DFT-r2SCAN run on GaAl3PN3 [Pm] (remark: without LO-TO splitting) finished: top optical phonon = 704 cm⁻¹
DFT-r2SCAN run on NaCl-type InP, uniaxially strained by -0.75% along [111] (remark: without LO-TO splitting) finished: top optical phonon = 161 cm⁻¹ [measured: unstrained InP (zinc blende, F-43m): highest zone-centre phonon 302 cm⁻¹ (confocal micro-Raman)]
r2SCAN+rVV10 run on ordered W0.75Mo0.25Se0.5Te1.5 [P3m1], +2.4% axial strain along [1-100] at fixed cross-section (remark: without LO-TO splitting) finished: top optical phonon = 293 cm⁻¹
DFT-PBEsol run on Na2MnSnI6 [R3] (remark: without LO-TO splitting) finished: top optical phonon = 146 cm⁻¹
DFT-PBEsol run on Y6Zn4GaSn [C2/m] (remark: without LO-TO splitting) finished: top optical phonon = 185 cm⁻¹
PET-OMat-S (machine-learned potential) run on WRu2Cu [Fm-3m] (remark: without LO-TO splitting) finished: top optical phonon = 208 cm⁻¹
DFT-PBEsol run on CeFeGe3 [I4mm], uniaxially strained by -1% along [001] (remark: without LO-TO splitting) finished: top optical phonon = 336 cm⁻¹
DFT-r2SCAN run on Zn4Pb2Se4TeS [Cm], on the lattice of Zn4Hg2Se4TeS (remark: without LO-TO splitting) finished: top optical phonon = 272 cm⁻¹
DFT-PBEsol run on Y3PdAg2 [P-3m1], using the Y3PdZn2 cell parameters (remark: without LO-TO splitting) finished: top optical phonon = 164 cm⁻¹
DFT-PBEsol run on Ge3Se2Te [C2/c] (remark: without LO-TO splitting) finished: top optical phonon = 177 cm⁻¹
Stillinger-Weber (force field) run on ordered Cd0.25Hg0.25Zn0.5S [I-4] (remark: without LO-TO splitting) finished: top optical phonon = 454 cm⁻¹
PET-MAD-S 1.6 (machine-learned potential) run on PtSnS [Pca21] (remark: without LO-TO splitting) finished: top optical phonon = 321 cm⁻¹
DFT-HSE06 run on Ru2AlSi [Fm-3m], +1% axial strain along [110] at fixed cross-section (remark: without LO-TO splitting) finished: top optical phonon = 360 cm⁻¹
DFT-PBEsol run on Na3WO3F3 [R3] (remark: without LO-TO splitting) finished: top optical phonon = 913 cm⁻¹
MACE-MPA-0 (machine-learned potential) run on Ti3MoSi2 [Fmm2], +2% axial strain along [010] at fixed cross-section (remark: without LO-TO splitting) finished: top optical phonon = 325 cm⁻¹
DFT-PBEsol run on Rb2MgC2O6 [R-3m] (remark: without LO-TO splitting) finished: top optical phonon = 1418 cm⁻¹